Benchmark for hexagonal HgO (P3121)

### Lattice constant a
| source | value | notes |
|---|---|---|
| measured | 3.577 Å | trigonal |
| r2SCAN+D3(BJ) | 3.585 Å | calculated |

### Density
| source | value | notes |
|---|---|---|
| measured | 11.14 g/cm³ | trigonal |
| measured | 11000 kg/m³, or 11 g/cm³ | trigonal, P3(1,2)21 |
| r2SCAN+D4 | 10.95 g/cm³ | calculated |
| r2SCAN+rVV10 | 11.21 g/cm³ | calculated |
| r2SCAN+D3(BJ) | 11.09 g/cm³ | calculated |

### Lattice constant c
| source | value | notes |
|---|---|---|
| measured | 8.681 Å | diffraction |
| r2SCAN+D3(BJ) | 8.744 Å | calculated |

### Formation energy
| source | value | notes |
|---|---|---|
| measured | -90.5 kJ/mol, or -0.469 eV/atom | formation enthalpy, yellow, hexagonal |
| measured | -21.4 kcal/mol, or -0.464 eV/atom | formation enthalpy, hexagonal, 298 K |
| measured | -90.33 kJ/mol, or -0.4681 eV/atom | formation enthalpy, red, hexagonal, 298 K |
| r2SCAN+rVV10 | -0.445 eV/atom | calculated |
| r2SCAN+D4 | -0.433 eV/atom | calculated |
| r2SCAN+D3(BJ) | -0.404 eV/atom | calculated |
| PBE+D3(BJ) | -0.343 eV/atom | calculated |
| DFT (LDA) | -0.704 eV/atom | calculated |
| revPBE+D3(BJ) | -0.274 eV/atom | calculated |
| the RPA on formation and cohesion (on PBE's orbitals) | -0.4 eV/atom | calculated |